Calculated properties

rev-vdW-DF2 gives MoSTe [R3m] (remark: without LO-TO splitting) a highest phonon wavenumber at q = 0 (without LO–TO splitting) of 402 cm-1.
AM05 gives a 2D form of MnCrS2Br2 (constrained to the CoCrS2Br2 lattice) a work function φ of 4.86 eV.
PET-OMat-S (machine-learned potential) predicts that trigonal Ir2TlSi2 [P-3m1, No. 164] has a modulus of rigidity (Hill average) of 14.78 GPa, a Young's modulus (Voigt–Reuss–Hill average) of 42.62 GPa, a C11 of 143.8 GPa, a C12 of 128.1 GPa, a C13 of 167.3 GPa and a C33 of 217.7 GPa.
SevenNet-0+D3(BJ) (machine-learned potential) gives trigonal Bi5AsSe3Te3 [P3m1, No. 156] a C44 of 12.69 GPa.
r2SCAN meta-GGA gives trigonal Sb2GaAs3 [P3m1, No. 156] (remark: doubtful: it includes the strain energy of another functional's geometry) a heat of formation of 0.02 eV/atom.
PET-OMat-S (machine-learned potential) predicts that ZrCr3N4 [Cmmm] (remark: not the ground state) has a heat of formation of -0.77 eV/atom.
DFT (PBEsol) predicts that hexagonal BaGaBO3F2 [P6_3/m, No. 176] has a calculated Eg (direct) of 5.539 eV.
PET-OMAD-S (machine-learned potential) gives rhombohedral LiVO2 [R-3m, No. 166] (-2% strain applied along the [0001] axis) an atomic volume of 8.1 Å3/atom.
In experiments on unstrained InGaO3 (β-Ga2O3 type, C2/m), the band gap is 3.3 eV (approximate). r2SCAN+D3(BJ) predicts that InGaO3 II (under uniaxial strain of +1.5% in the [0001] direction, other dimensions fixed) has a calculated Eg (direct) of 2.281 eV.
optB88-vdW gives 2H-WSSe a heat of formation of -0.78 eV/atom.
In the lab, unstrained CoB (Pnma) shows a volume of 7.86 Å³/atom (diffraction). PET-MAD-S 1.6 (machine-learned potential) gives orthorhombic cobalt monoboride [Pnma, No. 62] (biaxial ε∥ = +0.8%, (001) plane) an atomic volume of 7.6 Å3/atom.
DFT (PBEsol) gives Ga2AlBN4 [Pm] an electron effective mass of 0.31 mₑ.
PET-OMat-S (machine-learned potential) predicts that tetragonal ordered CdS0.5Se0.5 [P4/mmm, No. 123] has a heat of formation of -0.48 eV/atom.
DFT (PBEsol) gives YCu [Pm-3m] a density of states N(E) averaged over approximately EF ± 0.2 eV of 0.593 states/eV per atom and an average electron speed at the Fermi level of 5.756 10⁵ m/s.
WC predicts that thallium indium sulfide-III (biaxial ε∥ = +2%, (11-20) plane) has a frequency of the lowest Γ-point optical mode (negative values denote imaginary frequencies) of 31.75 cm-1.
DFT (PBEsol) predicts that alpha-gallium(III) nitride (at 16 GPa) has a relative change in volume ΔV/V0 of -6.992 %.
r2SCAN+D3(BJ) gives hexagonal Mg2SbS2 [P6_3/mmc, No. 194] a heat of formation of -0.67 eV/atom.
DFT-LDA predicts that rhombohedral BaMgSe2 [R-3m, No. 166] (remark: doubtful) has an electron effective mass of 0.16 mₑ.
PBEsol+D3(BJ) predicts that hexagonal CdIn2SnO6 [P-6m2, No. 187] has a density of states N(E) averaged over approximately EF ± 0.2 eV of 0.092 states/eV per atom.
Experimentally, Cd0.5Zn0.5S0.5Se0.5 (wurtzite, P63mc) has a band gap of 2.45 eV (film, 300 K, optical transmission). DFT (PBEsol) gives orthorhombic CdZnSSe [Pmm2, No. 25] (under uniaxial strain of +3.6% in the [010] direction, other dimensions fixed) a calculated bandgap energy of 0.72 eV.
PW91 predicts that B2 TiZn [Pm-3m] (started as CsCl type) has an atomic volume of 15.5 Å3/atom.
DFT (PBEsol) gives zinc-blende MnN [F-43m] (remark: doubtful) a density of states N(E) averaged over approximately EF ± 0.2 eV of 0.575 states/eV per atom.
PET-OMAD-S (machine-learned potential) predicts that orthorhombic ScTaB4 [Pmmm, No. 47] ((001) plane strained biaxially by -1.5%, remaining dimensions unchanged) has an energy relative to the unstrained structure of 7.757 meV atom⁻¹ and an average in-plane normal stress (+ tensile, − compressive) of -9.479 GPa.
In experiments on unstrained Co2SiO4 (Pnma), the volume is 10.51 Å³/atom (55 K, diffraction). rigid-ion Morse (force field) gives gamma-cobalt(II) orthosilicate (biaxial ε∥ = -3%, (001) plane) an atomic volume of 9.4 Å3/atom.
PET-OMat-S (machine-learned potential) predicts that cubic Mo4GaTe8 [F-43m, No. 216] (biaxial ε∥ = -1%, (001) plane) has an atomic volume of 25.1 Å3/atom.
RPBE predicts that tetragonal Ga2AlAs3 [I-4m2, No. 119] has an atomic volume of 24.5 Å3/atom.
HSE06@PBE gives orthorhombic ordered Hf0.5Zr0.5O2 [Cmmm, No. 65] a calculated Eg (direct) of 5.666 eV.
DFT (PBEsol) predicts that tetragonal SiMoTa2O8 [P-4m2, No. 115] has a largest local spin magnetic moment μ_spin of 1.472 μ_B.
DFT-LDA predicts that monoclinic FeNiBP [Pm, No. 6] (at 4 GPa) has a calculated bandgap energy of 0.00 eV.
GFN1-xTB (tight binding) predicts that Si5GeN8 [Pm] has a directionally averaged hole effective mass (harmonic mean) of 1.848 mₑ.
PET-OMat-S (machine-learned potential) predicts that InGaAlAs3 [P3m1] has a modulus of rigidity (Hill average) of 32.21 GPa, a Young's modulus (Voigt–Reuss–Hill average) of 81.27 GPa, a C11 of 104.6 GPa, a C12 of 34.46 GPa, a C13 of 29.68 GPa and a C33 of 114.4 GPa.
PET-MAD-S 1.6 (machine-learned potential) predicts that hexagonal Zr4MgGeC2 [P-6m2, No. 187] has an atomic volume of 17.8 Å3/atom.